Calculations on tetragonal Ta₂Pt (I4/mmm) with HSE06 (remark: doubtful: it includes the strain energy of another functional's geometry) yield a ΔE_f of -0.52 eV atom⁻¹.

With rev-vdW-DF2, we obtain for monoclinic AuTlBr₄ (C2/m) an electron band mass of 0.64 m0.

With PET-OMat-S (machine-learned potential), we obtain for orthorhombic Mn₄Co₃Ni (Amm2) a wavenumber of the lowest-lying optical phonon at the Brillouin zone centre (negative if imaginary) of 79.38 cm^-1.

Calculations on orthorhombic PtPd₃Ni₂Si₃ (Amm2) (+1.5% biaxial strain in the (001) plane) with vdW-DF2 yield a mean density of states in a window of roughly ±0.2 eV centred on E_F of 0.251 states/eV per atom.

Calculations on hexagonal TiPdGe (P6̄m2) with r2SCAN yield a bulk modulus K of 160 GPa.

With MACE-MPA-0 (machine-learned potential), we obtain for tetragonal AgZn₂AlTe₄ (I4̄2m) a wavenumber of the lowest-lying optical phonon at the Brillouin zone centre (negative if imaginary) of 38.26 cm^-1.

Calculations on 3R-CuAlO₂ (-2% uniaxial strain along [0001]) with rigid-ion Morse (force field) yield a strain energy E_s of 9.915 meV atom⁻¹ and a σ (uniaxial, tension positive) of -16.60 GPa.

Calculations on tetragonal Ti₂Rh₈Zn₃InGa₂ (I4/mmm) with r2SCAN yield an average volume per atom of 14.0 Å3/atom.

With PET-OMat-S (machine-learned potential), we obtain for Sr5Se4Te (I4/m) an average volume per atom of 32.7 Å3/atom.

Calculations on Ti3W (Immm) with PET-OMat-S (machine-learned potential) yield a bulk modulus K of 128 GPa.

Calculations on orthorhombic ordered LaP₀.₈Sb₀.₂ (Immm) with PBEsol yield a mean density of states in a window of roughly ±0.2 eV centred on E_F of 0.157 states/eV per atom.

In the lab, MnC2N2S2 (C2/m) shows an ordered moment of 4.02 μB (for Mn, at 1.5 K, by neutron diffraction, on a powder). With LDA+U, we obtain for monoclinic MnC₂N₂S₂ (C2/m) (spins 120° spiral) a largest local magnetic moment (spin contribution) of 4.476 Bohr magnetons and an energy relative to the ferromagnetically initialized state of -33.02 meV per Mn atom.